Experimentally, Mn3O4 (I41/amd) has a = 5.769, c = 9.46 Å (295 K, diffraction).
Task: estimate the DFT-PBE result for hausmannite (manganese(II,III) oxide).
Answer: cell parameter a 5.756 angstrom and c-axis lattice parameter 9.574 angstrom

Experimentally, TaCl4 (C2/m) has a = 11.898, b = 6.775, c = 8.145 Å (diffraction cell quoted from ICSD 402406, on the paper's own axes).
Task: estimate the revTPSS result for tantalum tetrachloride (space group C2/m, #12).
Answer: cell parameter a 14.658 angstrom, unit cell dimension b 6.767 angstrom, c-axis lattice parameter 9.446 angstrom and angle between the a and c axes 129.99 °

As measured, MgCu2 (Fd-3m) has a = 7.04 Å (Cu2Mg type (C15)).
Q: What does PBE0 give for C15 MgCu2?
A: The cell parameter a is 7.068 angstrom.

Experiment gives SnP2S6 (R3) a = 5.999, c = 19.424 Å (layered rhombohedral R3, hexagonal setting).
Task: estimate the r²SCAN+rVV10 result for SnP2S6 (space group R3, #146).
Answer: cell parameter a 6.017 angstrom and c-axis lattice parameter 19.484 angstrom